First-principles data

We ran r²SCAN+D3(BJ) on ordered Sn0.8Ge0.2S0.8Se1.2 (P3m1, No. 156) and found that its volume is 24.2 Å³ per atom.
We ran DFT (PBEsol) on Nb10Mo (C2/m, No. 12) and found that its volume is 17.3 Å³ per atom.
We ran DFT (r2SCAN) on NaCuCdS2 (P3m1) (at 6 GPa) and found that its volume is 18.1 Å³ per atom.
When Sn2OF2 (P42/nmc, No. 137) is calculated with DFT (r2SCAN), the volume is 16.9 Å³ per atom. In the lab, Sn2OF2 (C2/m) shows a volume of 18.87 Å³/atom (diffraction).